Computed values

TaNb3Mo (P-1)
functional: r²SCAN+SOC
remark: doubtful: it includes the strain energy of another functional's geometry
energy of formation: -0.07 eV per atom

Hf3Ge2 (P4/mbm)
functional: optB88-vdW
remark: doubtful: it includes the strain energy of another functional's geometry
energy of formation: -0.65 eV per atom

monoclinic PbTiO3 (P21/m)
functional: DFT-LDA
remark: doubtful: it includes the strain energy of another functional's geometry
energy of formation: -2.52 eV per atom
experimental value: PbTiO3 (P4mm): formation enthalpy -1194 kJ/mol (298 K, Kubaschewski's thermochemical tables)

CdSrCa3O5 (Cm)
functional: r²SCAN
energy of formation: -2.79 eV per atom

monoclinic SnGe5Se12 (C2)
functional: r²SCAN
remark: doubtful: it includes the strain energy of another functional's geometry
energy of formation: -0.32 eV per atom

orthorhombic Cu3AgMo2Te8 (F222)
functional: rev-vdW-DF2
energy of formation: 0.01 eV per atom

tetragonal Ba2SrSnO (P4/mmm)
functional: HSE
energy of formation: -1.52 eV per atom

hexagonal W3MoC4 (P-6m2)
functional: PET-OMAD-S (machine-learned potential)
energy of formation: -0.24 eV per atom

monoclinic K4TlInCl6 (C2/m)
functional: GGA-PBEsol
energy of formation: -1.62 eV per atom

orthorhombic AgCuAu2Sn2 (Cmme)
functional: PET-OMAD-S (machine-learned potential)
energy of formation: -0.11 eV per atom

orthorhombic MgHg2Zn2Te5 (Imm2)
functional: r²SCAN
energy of formation: -0.50 eV per atom

monoclinic KGeF3 (P21/m)
functional: DFT-LDA
remark: doubtful: it includes the strain energy of another functional's geometry
energy of formation: -2.59 eV per atom